First-principles data

Within r2SCAN+SOC, Sr₂AuCu [P2₁/m] is found to have a density of electronic states g(E) within roughly 0.4 eV on either side of the Fermi level of 0.520 states/eV per atom.
Within vdW-DF-cx, the neutral Ir vacancy in Ba₂IrO₄ [I4/mmm] (35-atom simulation cell) is found to have a density of electronic states g(E) within roughly 0.4 eV on either side of the Fermi level of 0.588 states/eV per atom.
Within DFT-PBEsol, Ra₂NaAg₃Si₂S₈ [P2] is found to have an effective mass of electrons of 0.24 m_0.
The neutral Ni self-interstitial in Ca₂Pd₃NiAs₄ [P4̄m2] (30-atom simulation cell) was studied in OFR2, where its density of electronic states g(E) within roughly 0.4 eV on either side of the Fermi level equals 0.490 states/eV per atom.
The neutral Mg vacancy in CaMgAu₂ [P4/mmm] (32-atom simulation cell) was studied in optB88-vdW, where its density of electronic states g(E) within roughly 0.4 eV on either side of the Fermi level equals 0.395 states/eV per atom.
Within DFT (r2SCAN), Ga substituting for Si (4-fold site) in Sr2Pd4CuSi3 [P-4m2] (1 in 12) is found to have a substitution energy of -0.13 eV.
A neutral Pd-on-Ge antisite in Pd₂Ge [I4/mmm] (24-atom simulation cell) was studied in HSEsol, where its density of electronic states g(E) within roughly 0.4 eV on either side of the Fermi level equals 0.273 states/eV per atom.
Within DFT (r2SCAN), the (112̄0) face of LaAuSi [P6̄m2] (t_film = 10.8 Å) is found to have a γ_surf of 1.30 J m⁻².
Within DFT-PBEsol, MnCu₃Te₄ [P4̄3m] is found to have a length of lattice vector a of 5.738 Å.
Within DFT (r2SCAN), the (100) face of Ni₃Sb [I4/mmm] (t_film = 9.2 Å) is found to have a γ_surf of 1.85 J m⁻².
Within WC, V3CrMn [C2/c] is found to have a density of electronic states g(E) within roughly 0.4 eV on either side of the Fermi level of 0.798 states/eV per atom.
A neutral Au-on-Y antisite in Y2Au3AgGa4 [P-4m2] (30-atom cell, from the pure elements) was studied in DFT (r2SCAN), where its ΔEf equals 3.52 eV.
Within DFT (LDA), the (010) surface of V3Se4 [C2/m] (8.3 Å film) (remark: not the ground state; doubtful: it includes the strain energy of another functional's geometry) is found to have a γ_surf of 1.22 J m⁻².
Measurements on UFe2Si2 (I4/mmm) find a band gap of 0 eV (ThCr2Si2 type, a metal, no gap). UFe₂Si₂ [I4/mmm] was studied in SOGGA, where its theoretical electronic band gap equals 0.00 eV.
Within DFT-PBEsol, the neutral Al vacancy in CrVO4-type aluminum phosphate (48 atoms per supercell, pure elements as reference) is found to have a ΔEf of 11.94 eV.
Within DFT-PBEsol, Cs₂TeCl₄Br₂ [I4/mmm] is found to have a min. optical phonon freq. at Γ (imag. as negative) of 28.94 1/cm.
Within PET-OMAD-S (machine-learned potential), the (100) face of Zr₂Zn₃ [Fdd2] (t_film = 9.3 Å) is found to have a γ_surf of 1.79 J m⁻².
Within DFT-PBEsol, the (101) face of La₉Ga₄ [I4/m] (t_film = 14.0 Å) is found to have a workfunction of 2.84 eV.
The (112̄0) face of Sr₂PtNiO₆ [R3̄] (t_film = 5.6 Å) was studied in DFT-PBEsol, where its γ_surf equals 0.92 J m⁻².
In substituting for Mg in Rb2MgMnF6 [Fm-3m] (1 in 4) was studied in mBEEF, where its net magnetic moment of the simulation cell (spin only) equals 19 Bohr magnetons and its maximum local spin moment equals 4.655 Bohr magnetons.
Ni at the Fe position in NbFeRh₆ [P4/mmm] (site fraction 1/4) was studied in r2SCAN+rVV10 (remark: doubtful: it includes the strain energy of another functional's geometry), where its substitution energy equals 0.84 eV.
Within r2SCAN-L, Ru at the Ir position in TiIrAl₅ [P4/mmm] (site fraction 1/4) is found to have a density of electronic states g(E) within roughly 0.4 eV on either side of the Fermi level of 0.409 states/eV per atom.
A neutral Al interstitial in IrAl5 [I4/mcm] (24-atom cell) was studied in hybrid DFT (HSE06), where its density of electronic states g(E) within roughly 0.4 eV on either side of the Fermi level equals 0.167 states/eV per atom.
In the lab, Nb3Te4 (P63/m) shows a = 10.671, c = 3.647 Å (X-ray powder diffraction). Nb₃Te₄ [P6₃/m] was studied in DFT (r2SCAN), where its length of lattice vector a equals 10.80 Å and its c-axis length equals 3.667 Å.
Within PET-OMAD-S (machine-learned potential), a neutral Mg-on-Zn antisite in ordered Mg₀.₅Zn₀.₅Pd [I4/mmm] (32 atoms per supercell, pure elements as reference) is found to have a ΔEf of -0.13 eV.
A neutral Pd-on-Sc antisite in Sc₃Pd₂Al₃Si [P31m] (54 atoms per supercell, pure elements as reference) was studied in DFT-PBEsol, where its ΔEf equals 0.69 eV.
YSc₄AlN₆ [C2/m] was studied in mTASK (remark: doubtful), where its effective mass of electrons equals 0.31 m_0.
AgNbSe3 [Cmcm] was studied in PET-OMAD-S (machine-learned potential), where its ΔHf equals -0.55 eV atom⁻¹.
Within hybrid DFT (HSE06), Ba3NbFe2O9 [P-3m1] (remark: doubtful: the average over energy may be far from the value at the Fermi level itself, and can even change the other way) is found to have a density of electronic states g(E) within roughly 0.4 eV on either side of the Fermi level of 0.096 states/eV per atom and a spin polarization near the Fermi level of 100 %.
The neutral Xe interstitial in RbNaCuAs [P2₁/m] (32 atoms per supercell, pure elements as reference) was studied in DFT-PBEsol, where its ΔEf equals 2.07 eV.
Within DFT (r2SCAN), C at the N position (next to 3 Nb and 3 Zr) in HfZrNb₂N₄ [P6̄m2] (site fraction 1/16) is found to have a substitution energy of 1.45 eV.
Within DFT (r2SCAN), the (101) face of TaPd [P4/mmm] (t_film = 11.5 Å) is found to have a γ_surf of 2.30 J m⁻².